First-principles data

PbSnBi2 [R3m]
functional: DFT-PBEsol
calculated bandgap energy: 0.00 eV

Al2SeS [Pmn21], +1.6% uniaxial strain along [100]
functional: DFT-PBEsol
calculated bandgap energy: 1.70 eV

Pd2LiBi [Pm-3m]
functional: DFT (LDA)
calculated bandgap energy: 0.00 eV

SrTiO3 [P4mm], constrained to the BaTiO3 lattice
functional: GW (G0W0@PBE)
calculated bandgap energy: 3.47 eV
measured: unstrained SrTiO3 (cubic perovskite, Pm-3m): band gap 3.2 eV

ZrSiC2 [R3m], +3% (0001) biaxial strain
functional: PBE0
calculated bandgap energy: 2.61 eV

GeSi5N8 [Pm], -0.75% biaxial strain in the (001) plane
functional: DFT-PBE
calculated bandgap energy: 4.01 eV

MgCdZn2O4 [P3m1], at 16 GPa
functional: HSE06@PBE
calculated bandgap energy: 2.13 eV

Al5Co2MnPtNi [Pm]
functional: DFT (LDA)
calculated bandgap energy: 0.00 eV

Ni2PCl [P-4m2], +2% biaxial strain in the (001) plane
functional: WC
calculated bandgap energy: 0.00 eV

Cs2Sc2SO3 [R-3m]
functional: hybrid DFT (HSE06)
calculated bandgap energy: 4.05 eV

Zr4S5TeSe2 [Cm]
functional: DFT-PBE
calculated bandgap energy: 0.00 eV

Ba2TiSnO6 [Amm2]
functional: DFT-PBE
calculated bandgap energy: 2.03 eV

HfSSe [P-3m1]
functional: DFT (LDA)
calculated bandgap energy: 0.22 eV

ordered In0.5Ga0.5Te, sheet
functional: DFT-PBE
calculated bandgap energy: 1.09 eV

LaY3O6 [R3], +2.4% biaxial strain in the (0001) plane
functional: DFT (r2SCAN)
calculated bandgap energy: 4.56 eV

CrSiTe3 [R-3]
functional: r²SCANh
calculated bandgap energy: 1.04 eV
measured: band gap 0.4 eV (layered rhombohedral R-3, single crystal, 300 K, UV-visible absorption)

Ru4GeSi3 [R3]
functional: DFT (LDA)
calculated bandgap energy: 0.17 eV

GeO2 [Cc]
functional: PBE0@PBE
calculated bandgap energy: 5.77 eV
measured: GeO2 (rutile, P42/mnm): band gap 4.68 eV (10 K, optical absorption)

Ba2SrTi3O9 [P4mm], -0.8% biaxial strain in the (001) plane
functional: DFT-PBE
calculated bandgap energy: 1.84 eV

MoSeS [P-6m2], +0.75% (0001) biaxial strain
functional: DFT (LDA)
calculated bandgap energy: 0.35 eV
measured: MoSeS (P3m1): optical gap 1.68 eV (film, 1 layer, photoluminescence)

CuAu-ordered GaP0.5As0.5 [P-4m2]
functional: rSCAN
calculated bandgap energy: 1.30 eV
measured: GaP0.5As0.5 (alloy, F-43m): band gap 2.05 eV

ordered WS1.5Se0.5, sheet
functional: DFT (LDA)
calculated bandgap energy: 1.70 eV

GaBS2 [P-6m2], +1.2% (0001) biaxial strain
functional: HSE06@PBE
calculated bandgap energy: 2.19 eV

SnGe3O7 [C2]
functional: DFT-PBEsol
calculated bandgap energy: 1.34 eV

Mo2CoS4 [C2/m], -2.25% (010) biaxial strain
functional: DFT-PBEsol
calculated bandgap energy: 0.00 eV

4H-SiC, -1.2% (0001) biaxial strain
functional: GW (G0W0@PBE)
calculated bandgap energy: 3.03 eV
measured: unstrained SiC (4H, P63mc): band gap 3.26 eV (300 K)

La4MgOS6 [P63mc]
functional: PBE0
calculated bandgap energy: 4.58 eV

NaCuH2O2 [P-4m2]
functional: DFT-PBE
calculated bandgap energy: 0.00 eV

chalcopyrite AgGaSe2
functional: HSE06@PBE
calculated bandgap energy: 1.10 eV
measured: band gap 1.83 eV

ordered Ge0.9Si0.1 [R3m]
functional: DFT (LDA)
calculated bandgap energy: 0.00 eV

zinc blende ZnS
functional: GLLB-SC
calculated bandgap energy: 3.77 eV
measured: band gap 3.6 eV (sphalerite)

ordered W0.5Mo0.5S2 [P-6m2], +2% biaxial strain in (0001), no Poisson relaxation
functional: hybrid DFT (HSE06)
calculated bandgap energy: 1.13 eV
measured: unstrained W0.5Mo0.5S2 (alloy, P63/mmc): band gap 1.4 eV (photoluminescence at ambient conditions)